DFT results

BiAlO4 (Cmmm, no. 65); HSE; computed band gap: 1.53 eV
Sr4ON2 (P2/m, no. 10); HSE; computed band gap: 0.00 eV
TaV2O6 (P42/mnm); r²SCAN; computed band gap: 0.00 eV
Ga12SbAs2P9 (P31m, no. 157); HSE; computed band gap: 1.76 eV
ReAl2Si (P42nm, no. 102); r2SCAN+rVV10; computed band gap: 0.33 eV
K8HfMo6O24 (P21/c, no. 14); HSE; computed band gap: 5.58 eV
AgAu2TaTe4 (P-42m); HSE; computed band gap: 1.65 eV
K4Ta2Se9 (P1, no. 1); G0W0 with spin-orbit coupling; computed band gap: 3.01 eV
MgAl30O45 (R3, no. 146); HSE; computed band gap: 4.38 eV
Ba2PbGe2O7 (P-1, no. 2); HSE; computed band gap: 4.68 eV
Bi2S3 (R-3m); HSE06+D3; computed band gap: 1.40 eV [experimental value: Bi2S3 (Pnma): band gap = 1.3 eV (direct)]
GeSe (R-3m, no. 166); G0W0 with spin-orbit coupling; computed band gap: 0.49 eV [experimental value: GeSe (Pnma): band gap = 1.2 eV (optical)]